With HSE06, we obtain for silver vanadium oxide (AgVO₃) (space group Fd3̄m) (using the AgSbO₃ cell parameters) a calculated band gap of 1.9 eV. With HSE06, we obtain for beta-InSe a calculated band gap of 1.1 eV. When it is measured, the band gap is 1.27 eV (300 K, optical absorption). With HSE06@PBE, we obtain for strontium calcium hafnium oxide (SrCaHf₂O₆) (space group I4̄2m) a calculated band gap of 6.0 eV. With GW (G₀W₀@PBE), we obtain for half-Heusler TiNiSn (space group F-43m) (+2.25% biaxial strain in the (001) plane) a calculated band gap of 0.6 eV. With HSE06@PBE, we obtain for SnGeSi₄ (space group Imm2) a calculated band gap of 0.9 eV. Calculations on cerium molybdenum silicide (CeMoSi) (space group P4/nmm) with PBE yield a calculated band gap of 0.0 eV. With r²SCAN, we obtain for 4H-SiC (initial symmetry P63mc, configuration 2) a calculated band gap of 2.6 eV. When it is measured, the band gap is 3.26 eV (4H, 300 K). With r²SCAN, we obtain for Ba3Sn2O7 (space group Fmmm) (on the lattice of Sr3Sn2O7) a calculated band gap of 3.3 eV. With HSE06@PBE, we obtain for Rb₃BrI₂ (space group P4/mmm) a calculated band gap of 4.4 eV. Calculations on gallium aluminum nitride (GaAlN₂) (space group P3m1) with GW (G₀W₀@PBE) yield a calculated band gap of 4.3 eV. Calculations on lithium copper titanium sulfide (LiCuTi₄S₈) (space group F4̄3m) (uniaxial [111] strain of -1%) with r²SCAN yield a calculated band gap of 0.0 eV. Calculations on CsGeI₂Br (space group Pmmm) with GW (G₀W₀@PBE) yield a calculated band gap of 2.3 eV. With HSE06@PBE, we obtain for GeSiO₄ (space group Cmmm) (using the SnSiO₄ cell parameters) a calculated band gap of 2.9 eV. Calculations on LaYS3 (space group P3m1) (+1% uniaxial strain along [11-20]) with HSE06@PBE yield a calculated band gap of 3.1 eV. As measured, unstrained LaYS3 (P21/m) has a band gap of 2.0 eV (at an unstated temperature). With HSE06@PBE, we obtain for Ca₂SeTe (space group R3̄m) a calculated band gap of 2.5 eV. Calculations on Mg₄S₂SeTe (space group P3m1) (biaxially strained by -1.5% in the (0001) plane) with GW (G₀W₀@PBE) yield a calculated band gap of 2.5 eV.